{"compound": "monoclinic NiP2", "method": "RPBE", "formation enthalpy [eV atom⁻¹]": -0.3, "experiment": "formation enthalpy -40 kcal/mol, or -0.578 eV/atom (298 K)"}
{"compound": "C40 CrSi2", "space_group": "P6_222, no. 180", "method": "optB88-vdW", "formation enthalpy [eV atom⁻¹]": -0.2, "experiment": "formation enthalpy -19.14 kcal/mol (298 K)"}
{"compound": "Zn2SiO4", "space_group": "R-3", "method": "r²SCAN+rVV10", "formation enthalpy [eV atom⁻¹]": -2.3, "experiment": "formation enthalpy -1584 kJ/mol (willemite, 298 K)"}
{"compound": "Sr3Cr2O8", "space_group": "R-3m, no. 166", "method": "r²SCAN+rVV10", "formation enthalpy [eV atom⁻¹]": -2.8}
{"compound": "orthorhombic YFeO3", "space_group": "Pnma", "method": "r²SCAN+D4", "formation enthalpy [eV atom⁻¹]": -2.9}
{"compound": "tetragonal LaC2", "method": "r²SCAN+D3", "formation enthalpy [eV atom⁻¹]": -0.3, "experiment": "formation enthalpy -17 kcal/mol (298 K)"}
{"compound": "spinel Fe2GeO4", "method": "PBE", "formation enthalpy [eV atom⁻¹]": -1.2}
{"compound": "ZrIr", "space_group": "Pm-3m", "method": "PBE0", "formation enthalpy [eV atom⁻¹]": -0.9}
{"compound": "spinel MnCr2S4", "method": "optB88-vdW", "formation enthalpy [eV atom⁻¹]": -0.8}
{"compound": "pseudobrookite-type MgTi2O5", "method": "PBE", "formation enthalpy [eV atom⁻¹]": -3.0, "experiment": "formation enthalpy -2509 kJ/mol (298 K, NIST-JANAF thermochemical tables)"}
{"compound": "tetragonal FeSe", "method": "r²SCAN+D4", "formation enthalpy [eV atom⁻¹]": -0.4, "experiment": "formation enthalpy -75.3 kJ/mol (298 K)"}
{"compound": "pyrite-type OsS2", "space_group": "Pa-3", "method": "PET-MAD (a learned potential that was trained on r²SCAN), at its own relaxed structure and not DFT's", "formation enthalpy [eV atom⁻¹]": -0.5, "experiment": "formation enthalpy -147 kJ/mol"}
{"compound": "HgIn2S4", "space_group": "Fd-3m, no. 227", "method": "RPBE", "formation enthalpy [eV atom⁻¹]": -0.4}
{"compound": "titanite-type CaSi2O5", "method": "optB88-vdW", "formation enthalpy [eV atom⁻¹]": -3.1, "experiment": "CaSi2O5 (P-1): formation enthalpy -2483 kJ/mol (by high-temperature oxide melt calorimetry)"}
{"compound": "orthorhombic BaH2", "method": "optB86b-vdW", "formation enthalpy [eV atom⁻¹]": -0.6, "experiment": "formation enthalpy -178.7 kJ/mol (298 K, standard enthalpy quoted from the National Bureau of Standards tables)"}
{"compound": "rock-salt CrN", "space_group": "Fm-3m", "method": "PBE0", "formation enthalpy [eV atom⁻¹]": -0.8, "experiment": "formation enthalpy -29.8 kcal/mol (298 K)"}
{"compound": "(NH4)6Sb4(SO4)3F12", "space_group": "P3", "method": "r²SCAN, corrected for spin-orbit coupling", "formation enthalpy [eV atom⁻¹]": -1.3}
{"compound": "livingstonite HgSb4S8", "method": "r²SCAN+D4", "formation enthalpy [eV atom⁻¹]": -0.3}
{"compound": "θ-Fe4Al13", "space_group": "C2/m, no. 12", "method": "HSEsol", "formation enthalpy [eV atom⁻¹]": -0.1}
{"compound": "Ti2AlN", "space_group": "P6_3/mmc, no. 194", "method": "vdW-DF2", "formation enthalpy [eV atom⁻¹]": -1.1}
{"compound": "KB3O5", "space_group": "P2_1/c, no. 14", "method": "MS2", "formation enthalpy [eV atom⁻¹]": -2.5, "experiment": "K2B6O10 (phase not stated): formation enthalpy -1107.4 kcal/mol, or -2.6679 eV/atom (polycrystal, 298 K, solution calorimetry)"}
{"compound": "C15 LuFe2", "method": "PBE", "formation enthalpy [eV atom⁻¹]": -0.2}
{"compound": "wolframite-type MnMoO4", "method": "r²SCANh", "formation enthalpy [eV atom⁻¹]": -2.2, "experiment": "MnMoO4 (C2/m): formation enthalpy -1190 kJ/mol (298 K, thermochemical tables)"}
{"compound": "TlGaTe2", "space_group": "I4/mcm, no. 140", "method": "r²SCAN+D3", "formation enthalpy [eV atom⁻¹]": -0.4}
{"compound": "Na2In2GeS6", "space_group": "Cc", "method": "vdW-DF3-opt2", "formation enthalpy [eV atom⁻¹]": -0.8}
{"compound": "Ba4B11O20F", "space_group": "Cmc2_1, no. 36", "method": "revPBE+D3", "formation enthalpy [eV atom⁻¹]": -2.6}
{"compound": "rhombohedral perovskite CsGeBr3", "method": "LDA", "formation enthalpy [eV atom⁻¹]": -1.1}
{"compound": "Ba2V4Te3O18", "space_group": "C2/c, no. 15", "method": "PBE+D3", "formation enthalpy [eV atom⁻¹]": -2.1}
{"compound": "WOCl4", "space_group": "I4, no. 79", "method": "HSE06, corrected for spin-orbit coupling", "formation enthalpy [eV atom⁻¹]": -1.2, "experiment": "formation enthalpy -671 kJ/mol, or -1.16 eV/atom (298 K)"}
{"compound": "Cd2SnO4", "space_group": "Pbam", "method": "SCAN", "formation enthalpy [eV atom⁻¹]": -1.5}
{"compound": "matlockite-type SrClF", "method": "PBE", "formation enthalpy [eV atom⁻¹]": -3.3}
{"compound": "Ti3O5(OH)2", "space_group": "C2/m, no. 12", "method": "PBE", "formation enthalpy [eV atom⁻¹]": -2.5}